HSE06+D3(BJ) predicts that SnHfS2Se2 (C2/m, #12) has a theoretical bandgap of 0.47 eV.
DD-RSH-CAM gives HfSiO4 (F-43m) (+2.4% uniaxial strain along [110], other dimensions held) a theoretical bandgap of 9.44 eV. As measured, unstrained HfSiO4 (amorphous) has a band gap of 6.0 eV.
DFT (PBEsol) predicts that Mg3SnSe2Te2 (R3m, #160) has a theoretical bandgap of 0.27 eV.
hybrid DFT (HSE06) gives KCd2Ge2As3 (R-3m, #166) a theoretical bandgap of 0.00 eV.
DFT (r2SCAN) predicts that ordered RbCuS0.5Te0.5 (Amm2, #38) has a theoretical bandgap of 1.68 eV.
optPBE-vdW gives TiPt2S2Se4 (Cm, #8) a theoretical bandgap of 0.47 eV.
PBE0 predicts that Bi2Se2Te (R3m) has a theoretical bandgap of 1.33 eV. Measurements on Bi2Se2Te (alloy, R-3m) find a band gap of 0.25 eV (ARPES at 10-80 K).
hybrid DFT (HSE06) gives AgAl4 (R-3m, #166) a theoretical bandgap of 0.00 eV.
DFT (r2SCAN) predicts that Nb8Ni3Ru (C2/m, #12) has a theoretical bandgap of 0.00 eV.
DFT (LDA) gives Ta2HfS2Se4 (P3m1, #156) a theoretical bandgap of 0.00 eV.
hybrid DFT (HSE06) gives BaCd3O4 (Cmmm, #65) a theoretical bandgap of 0.91 eV.
DD-RSH-CAM predicts that BaSb2Nb2O9 (I4/mmm, #139) has a theoretical bandgap of 3.45 eV.
hybrid DFT (HSE06) predicts that AgCdSbS4 (C2) (I-4 order) has a theoretical bandgap of 2.37 eV.
DFT (PBEsol) predicts that Mg3ZnPb2S4Se2 (P1) (+1.5% biaxial strain in the (001) plane) has a theoretical bandgap of 1.84 eV.
AM05 gives Ru3CuAl4 (Pmmm) a theoretical bandgap of 0.00 eV.
hybrid DFT (HSE06) predicts that HfO2 (Pbcn, #60) (ε_[001] = +1.5%, uniaxial) has a theoretical bandgap of 6.30 eV. Experiment gives unstrained HfO2 (monoclinic, P21/c) a band gap of 5.7 eV.
PBEsol+D3(BJ) predicts that C8H10N2 (P2_1/c, #14) has a theoretical bandgap of 6.12 eV.
HSE06+D3 gives C18H12F4 (P-1, #2) (ε_[010] = +2%, uniaxial) a theoretical bandgap of 2.30 eV.
DFT (PBEsol) gives Pt3Ir2Co5 (P3m1, #156) ((0001) in-plane biaxial strain of +0.75%) a theoretical bandgap of 0.00 eV.
GW (G0W0 from r2SCAN) gives ordered Ga0.5In0.5As (Pmc2_1, #26) a theoretical bandgap of 0.70 eV. Experiment gives Ga0.5In0.5As (alloy, F-43m) a band gap of 0.72 eV (polycrystal, 300 K, direct, n = 5e16 to 2.5e18 cm-3, photoconductivity).
GW (G0W0 from PBE) predicts that C40 CrSi2 (P6222) (-0.5% uniaxial strain along [0001]) has a theoretical bandgap of 0.49 eV. In experiments on unstrained CrSi2 (P6222), the band gap is 0.35 eV.
hybrid DFT (HSE06) predicts that GeO2 (Pnma, #62) has a theoretical bandgap of 4.48 eV. In experiments on GeO2 (rutile, P42/mnm), the band gap is 4.6 eV.
HSE06@PBE predicts that LaYAl2O6 (Imm2) (-0.8% uniaxial strain along [100]) has a theoretical bandgap of 6.02 eV.
hybrid DFT (HSE06) predicts that LiGeBiSe3 (Cm, #8) has a theoretical bandgap of 0.69 eV.